According to MACE-MPA-0 (machine-learned potential), FeSb2(010) in Pnnm (9.8 Å film) has a surface energy per unit area of 0.9 J/m2.
At the GGA-PBEsol level, the (110) surface of PtGa4 in Ccce (5.0 Å film) (remark: doubtful) shows a density of electronic states g(E) within roughly 0.2 eV on either side of the Fermi level of 0.382 states/eV per atom.
According to WC, the (110) surface of thortveitite (Sc2Si2O7) in C2/m (10.1 Å film) has an ionization potential of 7.1 eV.
According to PBE+D3(BJ), SnMoS4 in Pmmn has a density of electronic states g(E) within roughly 0.4 eV on either side of the Fermi level of 0.371 states/eV per atom.
According to BLYP, L1₁-ordered PtCu has a density of electronic states g(E) within roughly 0.2 eV on either side of the Fermi level of 0.394 states/eV per atom and a mean carrier speed at the Fermi energy of 8.007 10⁵ m/s.
At the LDA (VWN) level, SnSSe in C2/m shows a calculated energy gap of 0.6 eV. In the lab, SnSSe (alloy, P-3m1) shows a band gap of 1.59 eV (nanostructure, diffuse reflectance).
At the GGA-PBEsol level, WSnTe3Se in C2/m shows a calculated energy gap of 0.0 eV.
According to rVV10, an atomically thin sheet of ordered W0.5Mo0.5O3 in Pm (2 layers) has an effective mass of electrons of 0.56 m_0.
According to r²SCAN, a Cd-on-Ga substitution (site 3 of 5) in Ga5AlAs4Sb2 in P1 (1 in 10) has an a-axis lattice constant of 4.085 Å, a b-axis length of 7.227 Å, a unit-cell parameter c of 11.03 Å, a ⟨d_NN⟩ (dopant site, 4-fold coordination) of 2.640 Å and a per-atom volume change ΔV/V_0 of 1.317 %.
At the GGA-PBEsol level, neutral antisite S on the P sublattice in Au3PS3 in R3c (28-atom cell) shows a mean outward displacement of first-shell atoms from the defect site of 0.134 Å and a largest displacement of a host atom of 0.427 Å.
According to GGA-PBEsol, ordered LiMgAs0.5P0.5 in P-4m2 has a cell volume per atom of 19 Å³ per atom.
At the revPBE level, CoNiAl2(010) in Pmc21 (4.9 Å film) (remark: doubtful: it includes the strain energy of another functional's geometry) shows a surface energy per unit area of 1.7 J/m2.
At the r²SCAN level, a neutral Ga vacancy (next to 1 As and 3 Sb) in In2Ga2AsSb3 in R3m (32-atom cell) shows a mean outward displacement of first-shell atoms from the defect site of -0.182 Å and a largest displacement of a host atom of 0.258 Å.
At the PET-MAD-S 1.6 (machine-learned potential) level, ordered InSb0.5As0.5 in Cm shows a formation energy of -0.3 eV atom⁻¹.
According to GGA-PBEsol, ZnSnCTe(11-20) in R3m (5.7 Å film) has a mean nearest-neighbour distance of 2.088 Å, a film thickness t from the outermost nuclear positions of 4.685 Å and a shortest interatomic distance of 1.439 Å.
According to HSE06@PBE, scheelite-type CaWO4(001) (8.6 Å film) has a calculated energy gap of 5.8 eV.
According to GGA-PBE, ordered Ta0.5Nb0.5Ru(110) in P4/mmm (8.7 Å film) has a WF of 4.6 eV.
At the LAK level, Pt in Fm-3m (remark: doubtful) shows a density of electronic states g(E) within roughly 0.4 eV on either side of the Fermi level of 1.435 states/eV per atom.
At the r²SCAN level, TiTaSi4(110) in F222 (4.1 Å film) (remark: doubtful) shows a density of electronic states g(E) within roughly 0.2 eV on either side of the Fermi level of 0.627 states/eV per atom.
According to r²SCAN, a neutral In-on-Al antisite in AlInGa2O6 in R3 (40-atom cell) has a mean outward displacement of first-shell atoms from the defect site of 0.166 Å and a largest displacement of a host atom of 0.225 Å.
According to r²SCAN+D3(BJ), Sc2VN3(10-10) in P-3m1 (13.3 Å film) has a density of electronic states g(E) within roughly 0.2 eV on either side of the Fermi level of 0.368 states/eV per atom.
According to GGA-PBE, the (10-10) surface of MoB2 in P63/mmc (10.1 Å film) has a calculated energy gap of 0.0 eV. Experiment gives bulk MoB2 (phase not stated) a band gap of 0 eV (a metal, no gap).
At the GGA-PBEsol level, the (001) surface of GeSiO4 in P2/c (7.0 Å film) shows a calculated lowest direct bandgap of 2.800 eV.
At the MS2 level, Sc2O3(100) in C2/m (11.3 Å film) shows a calculated lowest direct bandgap of 4.223 eV. Experiment gives bulk Sc2O3 (cubic, Ia-3) a band gap of 6.0 eV.
At the GGA-PBEsol level, CuPt-ordered Al0.5Ga0.5As in R3m shows a calculated width of the largest electronic gap close to E_F of 0.556 eV and a calculated E_gap (HOMO-LUMO) of 0.556 eV.
At the PET-OMat-S (machine-learned potential) level, FePt2Ni3 in P4/mmm shows a bulk modulus B of 203 GPa.
According to SevenNet-0 (machine-learned potential), CuZn in R-3m has a cell volume per atom of 13 Å³ per atom. Measurements on CuZn (Pm-3m) find a volume of 12.77 Å³/atom (diffraction).
At the GGA-PBE level, BaGeF6(11-20) in R-3m (3.7 Å film) shows a mean nearest-neighbour distance of 1.948 Å, a film thickness t from the outermost nuclear positions of 2.531 Å and a shortest interatomic distance of 1.829 Å.
At the optB88-vdW level, a Ta-on-Nb substitution in ordered Nb3Al0.5In0.5 in Pm-3 (8.33% Ta) shows a density of electronic states g(E) within roughly 0.4 eV on either side of the Fermi level of 1.252 states/eV per atom.
According to r²SCAN, Hg2ZnTe3 in Imm2 has a Hill shear modulus of 16.58 GPa, a VRH Young's modulus of 44.06 GPa, a polycrystalline Poisson's ratio ν (Hill average) of 0.329, a polycrystalline longitudinal sound velocity of 3.019 km/s, a S-wave velocity of the polycrystalline material of 1.525 km/s and a θ_D from elastic constants of 158.8 K.
At the GGA-PBE level, Y substituting for Cu in CuZnO2 in P3m1 (25% Y) (remark: doubtful) shows a density of electronic states g(E) within roughly 0.4 eV on either side of the Fermi level of 0.503 states/eV per atom.
According to GGA-PBE, the (010) surface of TlTaS3 in Pnma (3.5 Å film) has a surface energy per unit area of 0.2 J/m2.